Simulation summary

DFT (r2SCAN) predicts that monoclinic MnFeP2 [P21/m, #11] has a mean atomic volume of 11.8 Å^3/atom.
DFT (r2SCAN) predicts that trigonal NaAlP [P-3m1, #164] has a mean atomic volume of 24.7 Å^3/atom.
r²SCAN+rVV10 gives orthorhombic Zn2InPN4 [Pmn21, #31] a mean atomic volume of 11.4 Å^3/atom.
DFT (r2SCAN) gives monoclinic Li4B2O5 [C2/c, #15] a mean atomic volume of 8.8 Å^3/atom.
r²SCAN+rVV10 predicts that cubic As [I-43m, #217] has a mean atomic volume of 31.6 Å^3/atom. When As (R-3m) is measured, the volume is 21.53 Å³/atom (diffraction).
r²SCAN+rVV10 gives orthorhombic Mg2ZnTe3 [Cmc21, #36] a mean atomic volume of 31.6 Å^3/atom.
DFT (r2SCAN) predicts that tetragonal Heusler Rh2MnSb has a mean atomic volume of 15.3 Å^3/atom.
r²SCAN+rVV10 predicts that NaInSi2O6 pyroxene has a mean atomic volume of 11.5 Å^3/atom. In experiments on NaInSi2O6 (C2/c), the volume is 11.59 Å³/atom (diffraction).
DFT (r2SCAN) predicts that Fe3ZnB2 [C2/m] has a mean atomic volume of 9.6 Å^3/atom.
revTPSS predicts that orthorhombic YNi6Zn6 [Immm, #71] has a mean atomic volume of 12.9 Å^3/atom.
hybrid DFT (HSE06) predicts that orthorhombic BaErCuSe3 [Cmcm, #63] has a mean atomic volume of 25.6 Å^3/atom.
DFT (r2SCAN) predicts that cubic HfTa3C4 [Pm-3m, #221] has a mean atomic volume of 11.4 Å^3/atom.
DFT (r2SCAN) predicts that LiY2AlO [P4/mmm] has a mean atomic volume of 18.6 Å^3/atom.
DFT (r2SCAN) gives monoclinic Ba2Ru3O10 [C2/m, #12] a mean atomic volume of 13.0 Å^3/atom.
r²SCAN+U gives CaV2(PO4)2 [C2/c] a mean atomic volume of 12.3 Å^3/atom.
DFT (r2SCAN) predicts that orthorhombic SrRhGe2 [Cmcm, #63] has a mean atomic volume of 21.0 Å^3/atom.
DFT (r2SCAN) predicts that tetragonal LaPd2Al2 [P4/nmm, #129] has a mean atomic volume of 19.7 Å^3/atom.
rev-vdW-DF2 gives Sr2Bi2S5 [Pnma] a mean atomic volume of 26.1 Å^3/atom.
DFT (r2SCAN) gives NaSr3SbO6 [R-3c] a mean atomic volume of 14.5 Å^3/atom.
DFT (r2SCAN) gives trigonal Sr3MgSb2O9 [P-3m1, #164] a mean atomic volume of 12.7 Å^3/atom.
r²SCAN+rVV10 gives Cd2Ge2As3P [C2] a mean atomic volume of 24.2 Å^3/atom.
r²SCAN+rVV10 gives LaZn2PN4 [I-42m] a mean atomic volume of 11.8 Å^3/atom.
DFT (r2SCAN) predicts that tetragonal Zr5Co4Ni [P4/mmm, #123] has a mean atomic volume of 16.5 Å^3/atom.
r²SCAN+U gives Cu6FeO8 [Fm-3m] a mean atomic volume of 12.4 Å^3/atom.
DFT (r2SCAN) gives orthorhombic Na2AuBi [Cmcm, #63] a mean atomic volume of 26.5 Å^3/atom.
hybrid DFT (HSE06) gives orthorhombic KInSe2 [Fdd2, #43] a mean atomic volume of 33.0 Å^3/atom. As measured, KInSe2 (C2/c) has a volume of 31.17 Å³/atom (diffraction).
r²SCAN+U gives Fe2O(SO4)2 [C2/m] a mean atomic volume of 11.9 Å^3/atom.
DFT (r2SCAN) predicts that rhombohedral Bi6TaO12 [R-3, #148] has a mean atomic volume of 15.3 Å^3/atom.
r²SCAN+rVV10 predicts that BaCa2P2 [P-3m1] has a mean atomic volume of 30.5 Å^3/atom.
DFT (r2SCAN) predicts that trigonal CaBe2P2 [P-3m1, #164] has a mean atomic volume of 16.0 Å^3/atom.
DFT (r2SCAN) gives KTlSiSe3 [C2/m] a mean atomic volume of 30.8 Å^3/atom.
DFT (PBEsol) predicts that hexagonal YCo4B [P6/mmm, #191] has a mean atomic volume of 11.8 Å^3/atom. In experiments on it, the volume is 12.54 Å³/atom (diffraction).